Calculated properties

Task: estimate the r2SCAN + spin-orbit coupling result for electrons in 51R-SiC [R3m].
Answer: absolute Seebeck coefficient S(T = 900 K) at doping level N = 1e+18 cm⁻³ -578 uV/K, absolute Seebeck coefficient S(T = 900 K) at doping level N = 1e+19 cm⁻³ -380 uV/K, absolute Seebeck coefficient S(T = 900 K) at doping level N = 1e+20 cm⁻³ -194 uV/K and absolute Seebeck coefficient S(T = 900 K) at doping level N = 1e+21 cm⁻³ -107 uV/K

Task: estimate the DFT-r2SCAN result for α-zinc phosphate.
Answer: optical dielectric constant 2.72, ionic part of the relative permittivity 3.73, RI 1.65, optical anisotropy Δn 0.022, R (below Eg) 0.060 and electronic part of the polarisability (αel) 14.5 Å³ per formula unit

Q: What does DFT-r2SCAN give for Ti4GeSi3 [P21/m]?
A: The one-dimensional rms displacement of Ti atoms at 0 K is 0.040 Å, the one-dimensional rms displacement of Ge atoms at 0 K is 0.036 Å and the one-dimensional rms displacement of Si atoms at 0 K is 0.045 Å.

Task: estimate the r2SCAN+U result for orthorhombic CrPdAgO₄ [Imma] (remark: without LO-TO splitting).
Answer: highest optical phonon frequency at Γ 607 1/cm

Task: estimate the r2SCAN+U result for huntite-type cerium scandium borate.
Answer: V/N 11.1 Å3/atom
Measurements on CeSc3(BO3)4 (R32) find a volume of 11.03 Å³/atom (diffraction).

Q: What does DFT-PBEsol give for monoclinic Ni₄Ge₃Si [P2₁/m]?
A: The electron–phonon coupling constant λ is 0.21, the relative contribution of the three lowest phonon branches to λ is 14 %, the superconducting critical temperature Tc is 0.00 K, the superconducting Tc from anisotropic theory is 0.00 K, the γ (with electron-phonon mass enhancement) is 6.3 mJ/(K² mol of formula units) and the sum of the spin-up and spin-down DOS at the Fermi energy is 0.27 per eV per atom.

Task: estimate the DFT-r2SCAN result for Cu2ZnSiTeSe3 [Cm] (at 300 K).
Answer: intragrain lattice thermal conductivity along a for a grain size of 100 nm 2.6 W/(m·K), b-axis lattice thermal conductivity of a single 100 nm grain 2.5 W/(m·K) and lattice contribution to the thermal conductivity along c within one grain of size 100 nm 2.2 W/(m·K)

Task: estimate the DFT-r2SCAN result for hexagonal Al₅Mo [P6₃22].
Answer: theoretical band gap 0.00 eV

Q: What does DFT-HSE06 give for HoPtSb [F-43m]?
A: The intrinsic Seebeck coefficient at 600 K is 222 uV/K and the intrinsic Seebeck coefficient at 900 K is 168 uV/K.

Task: estimate the DFT-r2SCAN result for tetragonal Ir₃Si [I4/mcm] (at a temperature of 600 K) (remark: metallic, and in good metals electrons carry most of the heat; by r2SCAN, their part is 9.3 W/(m K) at 300 K; the lattice part leaves out scattering by electrons, so may be too high).
Answer: κph 2.3 W/(m·K), κL (isotopically pure) 2.3 W/(m·K), κph with boundary scattering for 100 nm grains 2.1 W/(m·K), thermal diffusivity due to phonons 0.78 mm²/s, volumetric specific heat at constant volume 2.96 MJ/(m³ K) and heat-capacity-weighted mean anharmonic linewidth relative to frequency (%) 3.8

Q: What does HSE06 + spin-orbit coupling give for holes in Ca3UO6 [R-3]?
A: The highest power factor normalised by the relaxation time at 300 K is 5.9 ×10¹⁰ W/(m K² s), the highest power factor normalised by the relaxation time at 600 K is 9.7 ×10¹⁰ W/(m K² s) and the highest power factor normalised by the relaxation time at 900 K is 9.7 ×10¹⁰ W/(m K² s).

Q: What does DFT-r2SCAN give for hexagonal Y₆Ca₂BaO₁₂ [P6̄]?
A: The pressure coefficient of the highest-frequency mode is 5.9 cm-1/GPa, the Grüneisen parameter of the highest-frequency mode is 1.19, the min. Grüneisen γ (modes ≥ 50 cm-1) is -0.4 and the bulk modulus of elasticity is 125 GPa.